First-principles data

Within PBEsol, SrCaBiI (space group R3m) is found to have a volume of 37 Å³/atom.
BaAg2SnO4 (space group I222) was studied in r2SCAN (remark: without LO-TO splitting), where its highest zone-center phonon equals 610 cm-1.
tetragonal Cu3AsS4 was studied in HSE06 (remark: doubtful), where its calculated band gap equals 1.2 eV. When it is measured, the band gap is 1.2 eV.
Within PET-OMAD-S (machine-learned potential), Ge3C (space group P-4m2) is found to have a bulk modulus of 103 GPa.
Within rVV10, Cu2TeCl6 (space group R-3) is found to have a volume of 24 Å³/atom.
BaNi2Al2 (space group C2/m) was studied in PBEsol, where its lowest optical phonon at the zone centre (negative if imaginary) equals 28.89 cm⁻¹.
Within AM05, ZrMnFeP2 (space group F222) is found to have a calculated band gap of 0.0 eV.
CoMn7 (space group Fm-3m) was studied in PET-OMat-S (machine-learned potential), where its shear modulus (Hill average) equals 86.69 GPa, its Young's modulus (Hill average) equals 211.8 GPa, its elastic constant C11 equals 181.6 GPa, its elastic constant C12 equals 99.43 GPa, its elastic constant C44 equals 142.1 GPa and its Poisson's ratio (Hill average) equals 0.222.